Simulation summary

Ti3IrSi4 (Pm, no. 6) | r2SCAN | DOS near EF (about ±0.2 eV) 0.482 states/eV per atom
RhPt2 (P-3m1, no. 164), under biaxial strain of +1.5% in the (0001) plane | PBEsol | DOS near EF (about ±0.2 eV) 1.907 states/eV per atom | average electron speed at the Fermi level 3.510 10⁵ m/s
copper(II) selenide (Fm-3m, no. 225) | vdW-DF-cx | DOS near EF (about ±0.2 eV) 0.537 states/eV per atom | average electron speed at the Fermi level 7.997 10⁵ m/s | ΔE relative to P63/mmc -39.83 meV per atom
L10 FeNi (P4/mmm), -1% biaxial strain in the (001) plane | rSCAN | DOS near EF (about ±0.2 eV) 0.575 states/eV per atom | average electron speed at the Fermi level 5.466 10⁵ m/s | spin polarization P close to the Fermi level -55.03 % | largest local magnetic moment (spin contribution) 2.887 μB | strain energy 1.993 meV per atom | average in-plane normal stress (+ tensile, − compressive) -2.724 GPa; vs lab value: unstrained FeNi (alloy, Fm-3m): ordered moment = 2.6 μB (for Fe, neutron diffuse scattering)
WCrSi4 (Cmmm), -1.6% biaxial strain in the (001) plane | WC | DOS near EF (about ±0.2 eV) 0.103 states/eV per atom
rock-salt TiN (Fm-3m) | LDA | DOS near EF (about ±0.2 eV) 0.388 states/eV per atom | average electron speed at the Fermi level 7.563 10⁵ m/s | polycrystalline shear modulus in the Voigt-Reuss-Hill approximation 214.4 GPa | Young's modulus E in the Hill approximation 527.5 GPa | elastic stiffness coefficient c11 702.2 GPa | elastic stiffness coefficient c12 137.7 GPa; vs lab value: shear modulus = 192 GPa (cubic), Young's modulus = 450 GPa (298 K), C11 = 625 GPa (cubic), C12 = 165 GPa (cubic)
HfPdSe4 (P2/m), +3% biaxial strain in the (100) plane, other dimensions held | PBE (remark: doubtful) | DOS near EF (about ±0.2 eV) 0.204 states/eV per atom
PdAuAg6 (P4/mmm, no. 123), uniaxial strain ∥ [001]: -2% | MS2 | DOS near EF (about ±0.2 eV) 0.235 states/eV per atom
tantalum monosulfide (P-6m2, no. 187) | MS2 | DOS near EF (about ±0.2 eV) 0.603 states/eV per atom | average electron speed at the Fermi level 6.555 10⁵ m/s
TaNiAl2 (I4/mmm, no. 139) | optB88-vdW | DOS near EF (about ±0.2 eV) 0.885 states/eV per atom | average electron speed at the Fermi level 2.545 10⁵ m/s
Ta2Nb2AsBi3 (C2), +2% biaxial strain in the (001) plane | PBE | DOS near EF (about ±0.2 eV) 0.298 states/eV per atom
SiTe3O (Cm, no. 8) | PBE | DOS near EF (about ±0.2 eV) 0.315 states/eV per atom
ZrTi2VSi4 (Pmmm, no. 47) | revPBE | DOS near EF (about ±0.2 eV) 0.595 states/eV per atom
rock salt zirconium nitride | PBE | DOS near EF (about ±0.2 eV) 0.323 states/eV per atom | average electron speed at the Fermi level 10.42 10⁵ m/s
bismuth antimonate (P-4m2, no. 115), external pressure of 10 GPa | r2SCAN | DOS near EF (about ±0.2 eV) 0.058 states/eV per atom
molybdenum ditelluride, two-dimensional (2D) nanosheet | PBEsol | DOS near EF (about ±0.2 eV) 0.233 states/eV per atom
WGeSi (Cmcm, no. 63), uniaxial strain ∥ [100]: +0.8% | LDA (remark: doubtful) | DOS near EF (about ±0.2 eV) 0.151 states/eV per atom
WC-type niobium nitride (P-6m2, no. 187), external pressure of 10 GPa | r2SCAN | DOS near EF (about ±0.2 eV) 0.087 states/eV per atom
LaBiFe2O6 (R3, no. 146), under biaxial strain of +0.8% in the (0001) plane | PBEsol | DOS near EF (about ±0.2 eV) 0.436 states/eV per atom | spin polarization P close to the Fermi level -99.82 % | largest local magnetic moment (spin contribution) 3.268 μB
MoReSe4, two-dimensional (2D) nanosheet | PBE | DOS near EF (about ±0.2 eV) 0.465 states/eV per atom
Hf2PtCu (P4/mmm, no. 123) | LDA (remark: doubtful) | DOS near EF (about ±0.2 eV) 0.764 states/eV per atom
TiTa2NbN4 (R3m), at 6 GPa | r2SCAN | DOS near EF (about ±0.2 eV) 0.409 states/eV per atom
NiAs-type chromium(II) selenide, under +5.4% shear between [1-100] and [0001] | PBE (remark: not the ground state) | DOS near EF (about ±0.2 eV) 0.593 states/eV per atom | spin polarization P close to the Fermi level 38.21 % | largest local magnetic moment (spin contribution) 3.561 μB | strain energy 5.535 meV per atom | shear stress 1.665 GPa; vs lab value: unstrained CrSe (P63/mmc): ordered moment = 2.9 μB (powder, for Cr, in the basal plane, neutron diffraction)
TiWRuPt (P4mm, no. 99) | PBEsol | DOS near EF (about ±0.2 eV) 0.798 states/eV per atom | average electron speed at the Fermi level 3.330 10⁵ m/s